Computed values

PBEsol gives HfNb2VO8 (space group Cmmm) (-0.8% [001] uniaxial strain) a spin polarisation near the Fermi level of 61.53 %, a largest spin moment on one atom of 1.414 μB, an energy relative to the unstrained cell of 0.634 meV/atom and a uniaxial stress, positive in tension of -2.203 GPa.
LDA gives Ge2V2Te5 (space group P-3m1) a spin polarisation near the Fermi level of 95.82 % and a largest spin moment on one atom of 1.908 μB.
PBE gives Fe2Pt2Pd3 (space group I4/mmm) a spin polarisation near the Fermi level of -28.27 % and a largest spin moment on one atom of 2.885 μB.
Experimentally, unstrained MnGe (B20 cubic, P213) has an ordered moment of 1.83 μB (for Mn, 10 K, neutron powder diffraction). PBEsol predicts that MnGe (space group P213) (+0.75% biaxial strain in the (001) plane) has a spin polarisation near the Fermi level of -0.14 %, a largest spin moment on one atom of 2.033 μB, an energy relative to the unstrained cell of 1.084 meV/atom and a mean in-plane stress, positive in tension of 2.264 GPa.
PBE predicts that Ru4SiPd (space group P-6m2) has a spin polarisation near the Fermi level of 5.30 % and a largest spin moment on one atom of 0.748 μB.
PW91 predicts that a 2D sheet of VTe2 (vanadium ditelluride) has a spin polarisation near the Fermi level of -5.93 %.
PBEsol predicts that Sr3ZrRuO7 (space group I4mm) has a spin polarisation near the Fermi level of -23.01 % and a largest spin moment on one atom of 1.029 μB.
r2SCAN predicts that K3NaCuCl6 (space group R-3m) (remark: doubtful: the average over energy may be far from the value at the Fermi level itself, and can even change the other way) has a spin polarisation near the Fermi level of -96.47 %.